First-principles data

crystal, symmetry, case, experimental value, method, result
TbSH, P4/nmm, -, -, DFT-PBEsol, magnetization M 2.00 μB per atom
Zn2Ag3Ca, P6/mmm, -, -, PET-OMat-S (machine-learned potential), lowest optical-branch frequency at the BZ center (negative for an imaginary mode) 47.93 1/cm
AgCa4As, P2/m, -, -, rVV10, bulk modulus K 23 GPa
ordered CdSe0.625Te0.375, P3m1, -, -, DFT-PBEsol, ΔEf -0.48 eV per atom
zircon-type lutetium vanadate, -, +1% uniaxial strain along [110], unstrained LuVO4 (I41/amd): band gap = 3.87 eV (luminescence excitation spectra), DD-RSH-CAM+SOC, calculated lowest direct bandgap 6.085 eV
SnAl2Se, I-42d, -, -, PET-MAD-S 1.6 (machine-learned potential), elastic stiffness constant C44 33.00 GPa; Hill-averaged Poisson ratio 0.287; longitudinal wave velocity of the polycrystalline aggregate 4.675 km/s; polycrystalline transverse sound velocity 2.554 km/s; ΘD (elastic) 283.7 K
GaAlBaPo4, I222, -, -, DFT-PBEsol, atomic volume 36.2 Å³ per atom
CaRbH2F, P4/mmm, -0.8% uniaxial strain along [100], -, DFT-r2SCAN, E(ε) − E(0) 0.204 meV atom⁻¹; uniaxial stress (tension positive) -0.458 GPa